First-principles data

tetragonal BaMnPb$_2$ [I4/mmm]
functional: RPBE
density of states within about 0.2 eV of the Fermi level: 0.725 states/eV per atom
largest spin moment on one atom: 3.992 μB

tetragonal Cu$_3$Se$_2$ [P-42$_1$m]
functional: DFT-PBEsol
density of states within about 0.2 eV of the Fermi level: 0.813 states/eV per atom

monoclinic CuMgS$_2$ [C2/m]
functional: WC
density of states within about 0.2 eV of the Fermi level: 0.424 states/eV per atom
mean Fermi velocity: 4.425 10⁵ m/s

rutile-type O$_2$Ta, sheared by +2.25% between the [001] and [100] axes
functional: DFT-PBE
density of states within about 0.2 eV of the Fermi level: 0.404 states/eV per atom
energy relative to the unstrained cell: 2.007 meV/atom
shear stress: 2.401 GPa

tetragonal Au$_2$Mn [I4/mmm]
functional: vdW-DF-cx
density of states within about 0.2 eV of the Fermi level: 0.306 states/eV per atom
mean Fermi velocity: 8.262 10⁵ m/s
spin polarisation near the Fermi level: -2.56 %
largest spin moment on one atom: 3.842 μB
expt.: ordered moment = 3.5 μB (for Mn)

orthorhombic F$_2$MoO$_4$Sn [Pmmm], pressurized to 4 GPa
functional: DFT-PBE
density of states within about 0.2 eV of the Fermi level: 0.235 states/eV per atom

hexagonal PW [P-6m2], (0001) biaxial strain, ε = -1.5%
functional: DFT-PBEsol
density of states within about 0.2 eV of the Fermi level: 0.354 states/eV per atom
mean Fermi velocity: 7.271 10⁵ m/s
energy relative to the unstrained cell: 8.620 meV/atom
mean in-plane stress, positive in tension: -6.527 GPa

orthorhombic B$_2$CoFe [Pmn2$_1$]
functional: DFT-PBE
density of states within about 0.2 eV of the Fermi level: 0.607 states/eV per atom
spin polarisation near the Fermi level: -67.43 %
largest spin moment on one atom: 1.168 μB

tetragonal Al$_2$PtRh [P4/mmm], cell parameters taken from RhNiAl$_2$
functional: DFT-PBE
density of states within about 0.2 eV of the Fermi level: 0.520 states/eV per atom
mean Fermi velocity: 4.863 10⁵ m/s
Drude plasma energy (mean over directions): 6.331 eV
Drude plasma energy (in the basal plane): 6.481 eV
Drude plasma energy (along c): 6.020 eV
resistivity times mean free path, ρλ (mean over directions): 8.318 10⁻¹⁶ Ω m²

orthorhombic GeSi$_4$Sn$_3$ [Cmm2]
functional: revTPSS
density of states within about 0.2 eV of the Fermi level: 0.040 states/eV per atom

rhombohedral BiFeO$_3$ [R3c], (0001) biaxial strain, ε = +1%
functional: DFT-PBEsol
remark: not the ground state
density of states within about 0.2 eV of the Fermi level: 0.615 states/eV per atom
spin polarisation near the Fermi level: -61.61 %
largest spin moment on one atom: 2.859 μB
energy relative to the unstrained cell: 1.621 meV/atom
mean in-plane stress, positive in tension: 2.506 GPa
expt.: unstrained BiFeO3 (R3c): ordered moment = 3.75 μB (for Fe)

hexagonal MoReS$_4$ [P-6m2], pressurized to 1 GPa
functional: DFT (LDA)
density of states within about 0.2 eV of the Fermi level: 0.524 states/eV per atom

VMoSi4 [C2/m]
functional: AM05
density of states within about 0.2 eV of the Fermi level: 0.351 states/eV per atom

hexagonal RuSiZr [P-62m], (0001) biaxial strain, ε$_∥$ = -3%, ε$_⊥$ = 0
functional: DFT-PBE
density of states within about 0.2 eV of the Fermi level: 0.436 states/eV per atom
energy relative to the unstrained cell: 43.21 meV/atom
mean in-plane stress, positive in tension: -15.45 GPa

tetragonal BiMnO$_2$S [P4mm]
functional: DFT-PBE
density of states within about 0.2 eV of the Fermi level: 0.135 states/eV per atom
spin polarisation near the Fermi level: 100 %
largest spin moment on one atom: 3.185 μB

zinc-blende FeO
functional: DFT (LDA)
remark: not the ground state
density of states within about 0.2 eV of the Fermi level: 0.845 states/eV per atom
mean Fermi velocity: 1.740 10⁵ m/s
spin polarisation near the Fermi level: -93.63 %
largest spin moment on one atom: 3.646 μB
expt.: FeO (Fm-3m): ordered moment = 4.03 μB (for Fe, for the composition Fe₀.₉₉O, at 8 K, by neutron diffraction, on a powder)

Cr4ZnSiC2 [P-6m2]
functional: DFT-PBEsol
density of states within about 0.2 eV of the Fermi level: 0.682 states/eV per atom

RuNbO4 [Cmmm], +1.2% biaxial strain in the (001) plane
functional: DFT-PBE
density of states within about 0.2 eV of the Fermi level: 0.521 states/eV per atom
spin polarisation near the Fermi level: -41.67 %
largest spin moment on one atom: 0.834 μB
energy relative to the unstrained cell: 3.038 meV/atom
mean in-plane stress, positive in tension: 3.858 GPa

MoReSSe$_3$, 2D sheet
functional: DFT-PBEsol
density of states within about 0.2 eV of the Fermi level: 0.452 states/eV per atom

Re2Si [I4/mmm]
functional: DFT-PBE
density of states within about 0.2 eV of the Fermi level: 0.409 states/eV per atom
mean Fermi velocity: 6.489 10⁵ m/s

monoclinic C$_2$N$_3$Zr$_5$ [C2/m], -0.75% [100] uniaxial strain
functional: r2SCAN+rVV10
density of states within about 0.2 eV of the Fermi level: 0.264 states/eV per atom

rhombohedral GeSi$_2$Sn [R3m], -1% [11-20] uniaxial strain
functional: DFT-PBE
density of states within about 0.2 eV of the Fermi level: 0.065 states/eV per atom
energy relative to the unstrained cell: 0.824 meV/atom
uniaxial stress, positive in tension: -0.973 GPa

rhombohedral C$_2$TaZr [R-3m], +1.2% [0001] uniaxial strain
functional: rev-vdW-DF2
density of states within about 0.2 eV of the Fermi level: 0.282 states/eV per atom
mean Fermi velocity: 7.345 10⁵ m/s
energy relative to the unstrained cell: 2.352 meV/atom
uniaxial stress, positive in tension: 5.272 GPa

orthorhombic CNb$_2$Si [Pmmn], pressurized to 12 GPa
functional: WC
density of states within about 0.2 eV of the Fermi level: 0.571 states/eV per atom

SiSbBr [P3m1]
functional: DFT (LDA)
density of states within about 0.2 eV of the Fermi level: 0.349 states/eV per atom
mean Fermi velocity: 4.915 10⁵ m/s

rhombohedral CTaTi [R3m]
functional: DFT-r2SCAN
density of states within about 0.2 eV of the Fermi level: 0.650 states/eV per atom
mean Fermi velocity: 3.763 10⁵ m/s

rock-salt HfN [Fm-3m]
functional: DFT-r2SCAN
density of states within about 0.2 eV of the Fermi level: 0.294 states/eV per atom
mean Fermi velocity: 11.19 10⁵ m/s
shear modulus (Hill average): 171.1 GPa
Young's modulus (Hill average): 429.4 GPa
elastic constant C11: 630.1 GPa
elastic constant C12: 123.3 GPa
expt.: shear modulus = 174 GPa (rock salt), Young's modulus = 420 GPa (ceramic, 298 K, 5% porosity), C11 = 679 GPa (rock salt), C12 = 119 GPa (295 K, neutron scattering)

cubic Al$_2$IrLi [Fm-3m], cell parameters taken from LiIrGa$_2$
functional: DFT-r2SCAN
density of states within about 0.2 eV of the Fermi level: 0.374 states/eV per atom
mean Fermi velocity: 8.132 10⁵ m/s

monoclinic GeNiRuSi [Pm], (001) biaxial strain, ε = -2%
functional: DFT-PBEsol
remark: doubtful
density of states within about 0.2 eV of the Fermi level: 0.308 states/eV per atom

beta-tin-type InSb [I-4m2], +1.6% biaxial strain in the (001) plane, other dimensions held
functional: PBE+D3(BJ)
density of states within about 0.2 eV of the Fermi level: 0.427 states/eV per atom
mean Fermi velocity: 11.69 10⁵ m/s
mean in-plane stress, positive in tension: 2.159 GPa

orthorhombic Ca$_2$Cl$_5$Hf$_2$Si [Immm], cell parameters taken from Sr$_2$Hf$_2$SiCl$_5$
functional: DFT-PBEsol
remark: doubtful
density of states within about 0.2 eV of the Fermi level: 0.260 states/eV per atom

rhombohedral Hf$_3$N$_5$Zr$_2$ [R-3m], (0001) biaxial strain, ε$_∥$ = -1.5%, ε$_⊥$ = 0
functional: vdW-DF-C09
density of states within about 0.2 eV of the Fermi level: 0.313 states/eV per atom
energy relative to the unstrained cell: 10.77 meV/atom
mean in-plane stress, positive in tension: -10.22 GPa